Computed values

LDA run on Mn3HgTe4 (Pm) (remark: not the ground state; doubtful: it includes the strain energy of another functional's geometry) finished: formation enthalpy = 0.34 eV atom⁻¹
HSEsol run on zinc germanate (I-42m) finished: calculated Eg = 3.82 eV [measured: Zn2GeO4 (R-3): band gap 4.68 eV]
MACE-MPA-0 (machine-learned potential) run on CdBiS2Br (C2/m) finished: formation enthalpy = -0.63 eV atom⁻¹
GGA-PBEsol run on ZnPt (Pm-3m) finished: mass density = 15.48 g/cm3, average nearest-neighbour interatomic distance = 2.628 angstrom, unit-cell parameter a = 3.035 angstrom, mean distance between the zinc site and the 8 closest atoms = 2.628 angstrom
GGA-PBEsol run on AlB2-type zirconium diboride finished: c-axis resistivity–mean free path product = 24.87 10⁻¹⁶ Ω m²
BLYP run on Ta8Pd (I4/mmm), at a pressure of 3 GPa finished: near-Fermi-level density of states (DOS, window half-width ≈ 0.2 eV) = 0.776 states/eV per atom
PET-OMat-S (machine-learned potential) run on RbCdCl3 (P63/mmc), -0.75% biaxial strain in the (10-10) plane finished: cell volume per atom = 30.7 Å³/atom [measured: unstrained RbCdCl3 (Pnma): volume 26.90 Å³/atom (diffraction)]
GGA-PBEsol run on Zr5In (P-62m) finished: elastic modulus C33 = 176.8 GPa, elastic modulus C44 = 41.84 GPa, direction-averaged Drude plasma frequency = 2.396 eV, intraband plasma energy for polarisation parallel to the basal plane = 2.332 eV, intraband plasma energy for polarisation parallel to the c axis = 2.519 eV, ρ × λ (directional average) = 21.63 10⁻¹⁶ Ω m²
HSE run on RbHS (Cmcm) finished: calculated Eg (direct) = 4.154 eV
GGA-PBEsol run on Pt6GaGe (I-42m) finished: cell volume per atom = 14.9 Å³/atom
GGA-PBEsol run on BaAl2H2 (P-3m1) (remark: doubtful) finished: intrinsic resistivity at 300 K = 27.0 micro-ohm cm
r²SCAN run on MgFeF6 (R-3), +1.6% (0001) biaxial strain (remark: without LO-TO splitting) finished: top zone-centre optical mode = 617 cm⁻¹
GGA-PBEsol run on LiYOSe (R3m) finished: wavenumber of the lowest-lying optical phonon at the Brillouin zone centre (negative if imaginary) = 124.1 cm⁻¹, orientationally averaged electronic relative permittivity εr,∞ = 5.662, long-wavelength index of refraction (isotropic average) = 2.379, refractive index difference ne − no = -0.186
GGA-PBEsol run on LaAgAs (P63/mmc) finished: near-Fermi-level density of states (DOS, window half-width ≈ 0.2 eV) = 0.884 states/eV per atom, polycrystalline shear modulus in the Voigt-Reuss-Hill approximation = 41.60 GPa, Young's modulus E in the Hill approximation = 107.0 GPa, elastic modulus C11 = 164.9 GPa, elastic modulus C12 = 65.49 GPa, elastic modulus C13 = 60.83 GPa
vdW-DF run on Mg2NbPd3 (P4/mmm), -1% (100) biaxial strain finished: near-Fermi-level density of states (DOS, window half-width ≈ 0.2 eV) = 0.442 states/eV per atom, energy difference ΔE with respect to the unstrained lattice = 2.064 meV/atom, half-trace of the in-plane stress tensor (compression negative) = -1.987 GPa
r²SCAN+D3(BJ)-ATM run on Na3AlAsP (C2/m) finished: highest Γ-point phonon frequency of the simulation cell = 394.5 cm⁻¹, alloy formation enthalpy from the Ibam parent compounds Na3AlAs2 and Na3AlP2 = 1.266 meV/atom
MS2 run on LiBeP (P-6m2) finished: near-Fermi-level density of states (DOS, window half-width ≈ 0.2 eV) = 0.172 states/eV per atom, Fermi-surface average of vF = 12.71 10⁵ m/s
MN12-SX run on Ir5Al3 (Cmmm), cell parameters taken from Pt5Al3 finished: near-Fermi-level density of states (DOS, window half-width ≈ 0.2 eV) = 0.500 states/eV per atom
Stillinger-Weber (force field) run on Hg3Se2Te (P3m1) finished: cell volume per atom = 29.9 Å³/atom
r²SCAN+D4 run on Zn2Si2PAs3 (C2), +3% biaxial strain in the (001) plane finished: energy difference ΔE with respect to the unstrained lattice = 17.95 meV/atom, half-trace of the in-plane stress tensor (compression negative) = 4.497 GPa
rev-vdW-DF2 run on Pb2GeSi9 (P3m1) finished: formation enthalpy = 0.26 eV atom⁻¹
optB88-vdW run on Ta3VMo2 (P4/mmm) finished: calculated Eg = 0.00 eV
GGA-PBEsol run on TaSi (Pnma), +0.5% [001] uniaxial strain (remark: without LO-TO splitting) finished: top zone-centre optical mode = 443 cm⁻¹
SG4 run on AgIn3 (P4/mmm) finished: cell volume per atom = 22.4 Å³/atom